Simulation summary

Crystal & Space group & Functional & Volume [Å³ per atom] & experiment \\
\hline
Al3AuV12 & No. 47 & r2SCAN & 14 & - \\
PuLi8S6 & No. 148 & r2SCAN & 17 & - \\
Rh8Mo & No. 139 & r2SCAN & 14 & - \\
C6H8FNO2 & No. 19 & r2SCAN+rVV10 & 8 & volume 8.30 Å³/atom (150 K, diffraction) \\
MnV5Si2 & No. 115 & r2SCAN & 12 & - \\
Rb2Sc2In2O7 & P-31m & r2SCAN & 15 & - \\
MnCe2LiS5 & No. 36 & r2SCAN & 20 & - \\
ZrIn3S6 & No. 11 & r2SCAN & 24 & - \\
La4Rh3Au & Pmm2 & r2SCAN & 25 & - \\
AgCu4U & No. 216 & r2SCAN & 15 & - \\
TiPuTlCl6 & No. 15 & r2SCAN+U+rVV10 & 30 & - \\
Ti2Nb4Ge5 & Ibam & r2SCAN & 16 & - \\
Ga4Ir2CoLa & No. 166 & r2SCAN & 17 & - \\
ordered Y2Sn0.5Ge0.5Se & No. 119 & r2SCAN+rVV10 & 26 & - \\
Rh3Si7 & No. 229 & r2SCAN & 15 & - \\
ZnNiScO4 & C2/c & r2SCAN+U & 11 & - \\